DFT results

With LDA+U, we obtain for a 2D form of AuH4CoO4 in P-1 (2-layer stack) a conduction band minimum below the vacuum level of 3.38 eV.
With LDA, we obtain for a 2D form of HfSSe in P3m1 (2-layer stack) a conduction band minimum below the vacuum level of 5.37 eV.
Calculations on a (100) film of Al3N2As (about 10 Å thick (on the ordered crystal's own axes), with Sb for the outermost As) with PBE+D4 yield a conduction band minimum below the vacuum level of 3.86 eV.
Experiment gives SrTe (Fm-3m) an electron affinity of 2.4 eV (temperature dependence of conductivity and thermionic emission). With RPBE, we obtain for the (110) surface of rock-salt SrTe in Fm-3m (11.9 Å slab) a conduction band minimum below the vacuum level of 2.44 eV.
When ZnO (wurtzite, P63mc) is measured, the electron affinity is 4.35 eV. With PBE+D3(BJ), we obtain for the (001) surface of rock-salt ZnO in Fm-3m (8.5 Å slab) a conduction band minimum below the vacuum level of 4.27 eV.
Calculations on the (11-20) surface of CdInAlO4 in R3m (6.6 Å slab) with PBEsol yield a conduction band minimum below the vacuum level of 4.78 eV.
With PBE, we obtain for the (100) surface of InAlN2 in Pna21 (14.4 Å slab) a conduction band minimum below the vacuum level of 4.32 eV.
With HSE06@PBE, we obtain for a 2D form of InGaSSe in R3m (4-layer stack) (remark: doubtful) a conduction band minimum below the vacuum level of 3.81 eV.
When Cu2O (cuprite, Pn-3m) is measured, the electron affinity is 3.2 eV. Calculations on the (111) surface of cuprite (Cu2O) (4.9 Å slab) with PBE+D3 yield a conduction band minimum below the vacuum level of 4.48 eV.
Calculations on the (100) surface of InGa2Sb3 in I-4m2 (8.7 Å slab) with PBEsol+D3 yield a conduction band minimum below the vacuum level of 3.81 eV.
With HSEsol, we obtain for Si substituting for B in a sheet of BN (11.1% Si) (remark: doubtful) a conduction band minimum below the vacuum level of 2.48 eV.
Calculations on a sheet of ZrNCl in R-3m (1 layer) with vdW-DF-C09 yield a conduction band minimum below the vacuum level of 4.87 eV.
Calculations on a (100) surface slab of SnO2 (slab thickness of about 7 Å) with PBE0@PBE yield a conduction band minimum below the vacuum level of 6.06 eV.
With HSE06, we obtain for the (11-20) surface of MgZnSe2 in P3m1 (8.2 Å slab) a conduction band minimum below the vacuum level of 3.22 eV.
With PBE, we obtain for the (010) surface of InAl2AsSb2 in Cm (4.4 Å slab) a conduction band minimum below the vacuum level of 3.72 eV.
With HSE06, we obtain for a 2D form of MoTe2 a conduction band minimum below the vacuum level of 3.66 eV.
Experimentally, InN (P63mc) has an electron affinity of 5.8 eV (approximate value). Calculations on the (110) surface of cubic InN (7.1 Å slab) with PBE yield a conduction band minimum below the vacuum level of 4.65 eV.
Calculations on the (010) surface of AgTlSe in Pnma (9.2 Å film) with LDA yield a conduction band minimum below the vacuum level of 3.96 eV.
Calculations on the (101) surface of Mg4SiGe in P4/mmm (7.2 Å slab) with r2SCAN yield a conduction band minimum below the vacuum level of 2.53 eV.
Calculations on the (11-20) surface of Mg2Cd2Se3Te in P3m1 (6.6 Å film) with RPBE yield a conduction band minimum below the vacuum level of 3.43 eV.
Experiment gives ZnS (phase not stated) an electron affinity of 3.9 eV (300 K). Calculations on the (10-10) surface of hexagonal ZnS (6.6 Å slab) with PBE+D3 yield a conduction band minimum below the vacuum level of 3.48 eV.
With HSE06@PBE, we obtain for the (001) surface of MgZr2O5 in Cmcm (5.2 Å film) a conduction band minimum below the vacuum level of 1.62 eV.
With PBE, we obtain for the (11-20) surface of GaAlNP in P3m1 (7.0 Å slab) a conduction band minimum below the vacuum level of 4.20 eV.
Calculations on the (10-10) surface of ScAlN2 in R-3m (5.3 Å slab) with MS2 yield a conduction band minimum below the vacuum level of 4.01 eV.
Experimentally, the (110) surface of GaAs (F-43m) has an electron affinity of 4.07 eV (single crystal, (110) face, photoelectric threshold minus gap). With PBE+SOC, we obtain for the (110) surface of zinc-blende GaAs in F-43m (8.0 Å film) a conduction band minimum below the vacuum level of 3.80 eV.
With LAK, we obtain for the (001) surface of LuNbO4 in P21 (10.7 Å slab) a conduction band minimum below the vacuum level of 1.24 eV.
With LDA, we obtain for a 2D form of SbAsI6 in R3 (2-layer stack) (remark: doubtful) a conduction band minimum below the vacuum level of 3.96 eV.
When ZnGeAs2 (chalcopyrite, I-42d) is measured, the electron affinity is 4.2 eV. With optB86b-vdW, we obtain for the (110) surface of chalcopyrite ZnGeAs2 in I-42d (4.1 Å film) a conduction band minimum below the vacuum level of 4.51 eV.
Calculations on the (110) surface of GeSiO4 in I41md (4.3 Å slab) with HSE06@PBE yield a conduction band minimum below the vacuum level of 5.05 eV.
With PBEsol, we obtain for the (100) surface of ScGaO3 in C2/m (6.3 Å slab) a conduction band minimum below the vacuum level of 3.17 eV.
With WC, we obtain for a (100) film of In2AlN3 (about 10 Å thick (on the ordered crystal's own axes), with Ga for the outermost In) a conduction band minimum below the vacuum level of 4.48 eV.
With r2SCAN, we obtain for a 2D form of TiGaCl6 in R3 (2-layer stack) a conduction band minimum below the vacuum level of 5.43 eV.